First-principles data

According to PBEsol0, CdZn5Se6 in P3m1 has a calculated minimum direct band gap of 2.751 eV. In experiments on CdZn5Se6 (alloy, F-43m), the band gap is 2.43 eV (295 K, free-exciton photoluminescence).
At the MACE-MPA-0+D3(BJ) (machine-learned potential) level, rhombohedral BaTiO3 shows a formation energy of -3.32 eV atom⁻¹. As measured, BaTiO3 (P4mm) has a formation enthalpy of -1659.8 kJ/mol (298 K).